Calculated properties

## Sn3Ge3N8 in R3, rhombohedral
PET-OMat-S (machine-learned potential) results
Hill shear modulus: 56.56 GPa
modulus of elasticity (Hill average): 147.1 GPa
C11: 203.8 GPa
C12: 73.43 GPa
C13: 73.09 GPa
C33: 262.9 GPa

## HfZr3O8 in R-3m
SevenNet-0 (machine-learned potential) results
Hill shear modulus: 96.10 GPa
modulus of elasticity (Hill average): 252.9 GPa
C11: 350.0 GPa
C12: 151.5 GPa
C13: 185.3 GPa
C33: 314.9 GPa

## FeCoNi2 in Pmmm
MEAM (force field) results
remark: not the ground state
Hill shear modulus: 87.24 GPa
modulus of elasticity (Hill average): 227.7 GPa
max. Γ phonon freq. (computed cell): 292.1 cm-1

## InAlO3 in P63/mmc, hexagonal, in the InGaO3 lattice
MACE-MPA-0 (machine-learned potential) results
Hill shear modulus: 78.25 GPa
modulus of elasticity (Hill average): 196.2 GPa
C11: 220.2 GPa
C12: 92.60 GPa
C13: 86.03 GPa
C33: 224.7 GPa

## In2PAs in P-4m2
PBE+D3(BJ) results
Hill shear modulus: 28.00 GPa
modulus of elasticity (Hill average): 72.61 GPa
C11: 103.7 GPa
C12: 27.87 GPa
C13: 47.29 GPa
C33: 83.02 GPa

## Li4ScNbN4 in P2/m, monoclinic
PET-OMat-S (machine-learned potential) results
Hill shear modulus: 108.6 GPa
modulus of elasticity (Hill average): 251.6 GPa

## ZrGeO4 in Cmmm, orthorhombic
SevenNet-l3i5 (machine-learned potential) results
Hill shear modulus: 98.55 GPa
modulus of elasticity (Hill average): 254.6 GPa
VRH Poisson's ratio: 0.292
longitudinal sound velocity vl (polycrystalline): 7.831 km s⁻¹
S-wave velocity of the polycrystalline material: 4.247 km s⁻¹
Debye temperature from elastic wave velocities: 624.3 K

## LaPb3 in Pm-3m, cubic, in the LaSn3 lattice
MACE-MPA-0 (machine-learned potential) results
Hill shear modulus: 32.38 GPa
modulus of elasticity (Hill average): 86.89 GPa
C11: 117.0 GPa
C12: 78.73 GPa
C44: 46.01 GPa
VRH Poisson's ratio: 0.342

## FePd in R-3m, rhombohedral
MACE-MPA-0 (machine-learned potential) results
Hill shear modulus: 64.11 GPa
modulus of elasticity (Hill average): 170.1 GPa
C11: 271.0 GPa
C12: 120.7 GPa
C13: 91.54 GPa
C33: 323.3 GPa

## Al5Sb3Bi2 in R3m, rhombohedral
PET-OMat-S (machine-learned potential) results
Hill shear modulus: 25.75 GPa
modulus of elasticity (Hill average): 64.58 GPa
C11: 82.47 GPa
C12: 27.05 GPa
C13: 21.23 GPa
C33: 89.72 GPa

## BaPbSn2O6 in P4/mmm, tetragonal
GGA-PBE results
Hill shear modulus: 82.67 GPa
modulus of elasticity (Hill average): 207.0 GPa
C11: 249.7 GPa
C12: 85.38 GPa
C13: 81.98 GPa

## TiWN in P3m1
SevenNet-0 (machine-learned potential) results
Hill shear modulus: 104.6 GPa
modulus of elasticity (Hill average): 279.4 GPa
C11: 416.9 GPa
C12: 172.8 GPa
C13: 217.8 GPa
C33: 535.7 GPa

## ScSbSe2Te in R3m, rhombohedral
PBE+D3(BJ) results
Hill shear modulus: 27.34 GPa
modulus of elasticity (Hill average): 67.71 GPa
C11: 89.08 GPa
C12: 24.07 GPa
C13: 24.08 GPa

## MgO in Fm-3m
GGA-PBEsol results
Hill shear modulus: 127.6 GPa
modulus of elasticity (Hill average): 302.8 GPa
VRH Poisson's ratio: 0.187
longitudinal sound velocity vl (polycrystalline): 9.608 km s⁻¹
S-wave velocity of the polycrystalline material: 5.962 km s⁻¹
Debye temperature from elastic wave velocities: 929.7 K
experiment: shear modulus 131 GPa, Young's modulus 300 GPa (cubic, polycrystal, 293 K), Poisson's ratio 0.18 (rock salt, 293 K), longitudinal speed of sound 9.65 km/s (295 K, Voigt-Reuss-Hill average of measured elastic constants), transverse speed of sound 6.04 km/s (rock salt, 293 K, Hill average of single-crystal constants, resonance), Debye temperature 942 K (periclase)

## Sr2GaSbO6 in P4/mmm, tetragonal
MACE-MPA-0 (machine-learned potential) results
Hill shear modulus: 85.96 GPa
modulus of elasticity (Hill average): 213.5 GPa
C11: 281.7 GPa
C12: 83.43 GPa
C13: 80.72 GPa
C33: 203.2 GPa

## OsFe3B8 in Amm2, orthorhombic
SevenNet-l3i5 (machine-learned potential) results
Hill shear modulus: 98.95 GPa
modulus of elasticity (Hill average): 261.5 GPa

## Ta2Si3C5 in R3m
MACE-MPA-0 (machine-learned potential) results
Hill shear modulus: 55.04 GPa
modulus of elasticity (Hill average): 148.1 GPa
C11: 263.5 GPa
C12: 91.06 GPa
C13: 105.2 GPa
C33: 318.8 GPa

## Mg3Hg5Se2Te6 in R3m, rhombohedral
PET-OMat-S (machine-learned potential) results
Hill shear modulus: 13.16 GPa
modulus of elasticity (Hill average): 35.09 GPa
VRH Poisson's ratio: 0.333
longitudinal sound velocity vl (polycrystalline): 2.945 km s⁻¹
S-wave velocity of the polycrystalline material: 1.474 km s⁻¹
Debye temperature from elastic wave velocities: 151.6 K

## WPb2 in P6422, on the lattice of WSn2
GGA-PBE results
Hill shear modulus: 62.27 GPa
modulus of elasticity (Hill average): 167.2 GPa
C11: 270.2 GPa
C12: 120.2 GPa
C13: 127.9 GPa
C33: 301.1 GPa

## A15 Nb3Si in Pm-3n, cubic
PET-OMat-S (machine-learned potential) results
Hill shear modulus: 58.06 GPa
modulus of elasticity (Hill average): 156.7 GPa
C11: 235.8 GPa
C12: 141.8 GPa
C44: 66.85 GPa
VRH Poisson's ratio: 0.349

## ScInAl2N4 in P2/m, monoclinic
PET-OMat-S (machine-learned potential) results
Hill shear modulus: 131.6 GPa
modulus of elasticity (Hill average): 323.2 GPa

## SiGe in Pmm2, orthorhombic
GGA-PBE results
Hill shear modulus: 55.21 GPa
modulus of elasticity (Hill average): 133.0 GPa

## cubic Cu2S
PBE+D4 results
Hill shear modulus: 19.61 GPa
modulus of elasticity (Hill average): 55.58 GPa
C11: 126.7 GPa
C12: 104.8 GPa
C44: 29.02 GPa

## HfPd2NiSi4 in Pm, monoclinic
PET-OMat-S (machine-learned potential) results
Hill shear modulus: 42.00 GPa
modulus of elasticity (Hill average): 114.2 GPa
VRH Poisson's ratio: 0.359
longitudinal sound velocity vl (polycrystalline): 4.976 km s⁻¹
S-wave velocity of the polycrystalline material: 2.335 km s⁻¹
Debye temperature from elastic wave velocities: 316.2 K